Simulation summary

Task: estimate the PET-OMat-S (machine-learned potential) result for PtIr<sub>3</sub>Ge<sub>4</sub> (space group Pm).
Answer: formation energy -0.4 eV per atom

Q: What does PBE+D3(BJ) give for BiAlO<sub>3</sub> (space group R3m) ((0001)-plane biaxial strain: +3%, cell clamped out of plane)?
A: The hole mass (harmonic mean over directions) is 1.411 m_e, the energy relative to the unstrained cell is 21.13 meV/atom and the mean in-plane stress, positive in tension is 9.793 GPa.

Q: What does SevenNet-0 (machine-learned potential) give for HfSnGe<sub>2</sub>O<sub>8</sub> (space group Cmmm)?
A: The bulk modulus is 199 GPa.

Q: What does PET-MAD-S 1.6 (machine-learned potential) give for trigonal platinum dibismuthide (space group P31m) (biaxially strained by -1.2% in the (0001) plane)?
A: The volume is 26 Å³ per atom.
As measured, unstrained PtBi2 (Pa-3) has a volume of 25.08 Å³/atom (diffraction).

Task: estimate the PBE+D3(BJ) result for zirconium ditelluride (space group P-3m1).
Answer: lattice constant a 3.866 Å, lattice constant c 6.518 Å, density 6.820 g/cm³, mean distance to the nearest neighbour 2.881 Å, shortest distance from Te to its first shell of neighbours 2.881 Å and longest distance from Te to its first shell of neighbours 2.881 Å
In the lab, it shows a = 3.94 Å (CdI2 type) and a density of 6.38 g/cm³.

Q: What does CHGNet 0.3.0 (machine-learned potential) give for neodymium cuprate (space group I4/mmm) (biaxially strained by -1.5% in the (001) plane)?
A: The energy relative to the unstrained cell is 5.949 meV/atom and the mean in-plane stress, positive in tension is -4.761 GPa.

Task: estimate the HSEsol result for Ge<sub>2</sub>Sc<sub>2</sub>Te<sub>5</sub> (space group P-3m1).
Answer: computed smallest direct gap 1.150 eV

Q: What does PET-MAD-S 1.6 (machine-learned potential) give for MoSiC<sub>2</sub> (space group R3m) (biaxially strained by +2.4% in the (10-10) plane)?
A: The energy relative to the unstrained cell is 16.37 meV/atom and the mean in-plane stress, positive in tension is 9.555 GPa.

Q: What does MACE-MPA-0 (machine-learned potential) give for B20-type manganese monogermanide (biaxially strained by -1.5% in the (001) plane)?
A: The volume is 13 Å³ per atom.

Task: estimate the DFT-r2SCAN result for lanthanum hexaboride (space group Pm-3m).
Answer: lattice constant a 4.152 Å, density 4.726 g/cm³, mean distance to the nearest neighbour 1.859 Å, shortest distance from B to its first shell of neighbours 1.660 Å and longest distance from B to its first shell of neighbours 1.762 Å
When it is measured, a = 4.156 Å (cubic hexaboride) and the density is 4.76 g/cm³ (cubic, 298 K).

Task: estimate the PET-MAD-S 1.6 (machine-learned potential) result for ordered In<sub>0.25</sub>Ga<sub>0.5</sub>Al<sub>0.25</sub>As (space group Cm).
Answer: volume 24 Å³ per atom

Task: estimate the optB88-vdW result for tin (space group Pm-3m).
Answer: shear modulus (Hill average) 12.83 GPa, Young's modulus (Hill average) 34.62 GPa, elastic constant C11 93.13 GPa, elastic constant C12 10.85 GPa, elastic constant C44 4.26 GPa and Poisson's ratio (Hill average) 0.349
Measurements on Sn (body-centred tetragonal, I41/amd) find a Young's modulus of 55 GPa. Measurements on Sn (tetragonal, I41/amd) find a shear modulus of 20.38 GPa (polycrystal) and a Poisson's ratio of 0.33 (298 K).